Computed values

formula	space group	case	experimental value	theory	remark	result
Cd2SeTe	P3m1	(11-20) surface, 4.5 Å film	-	PBE0@PBE	-	calculated band gap 3.6 eV
Al2InGaTe4	I222	-	-	DFT (r2SCAN)	-	volume 30 Å³ per atom
BaCu2O2	I41/amd	-	volume = 16.48 Å³/atom (diffraction)	DFT (PBE)	-	volume 17 Å³ per atom
HfSnS4	-	Cl substituting for S (next to 2 Hf and 1 Sn) in a sheet, 12.5% Cl	-	MS2	doubtful	work function 5.2 eV
alumotantite (AlTaO4)	-	(010) facet, 5.6 Å thick layer	-	DFT (PBEsol)	-	mean distance to the nearest neighbour 1.803 Å; distance between the film's outermost nuclei 4.397 Å; shortest distance between two atoms 1.767 Å
Sn2SiGe3	P3m1	(11-20) surface, 6.3 Å film, hydrogen-capped	-	DFT (PBEsol)	-	surface energy relative to the bulk and H2 molecules 0.308 J/m²
Ag2CuAl	Cm	-	-	DFT (r2SCAN)	-	shortest distance between two atoms 2.518 Å
TaC	-	slab model of the (110) surface, roughly 8 Å in thickness, outermost Ta sites occupied by Nb	-	optB88-vdW	-	density of states within about 0.2 eV of the Fermi level 0.358 states/eV per atom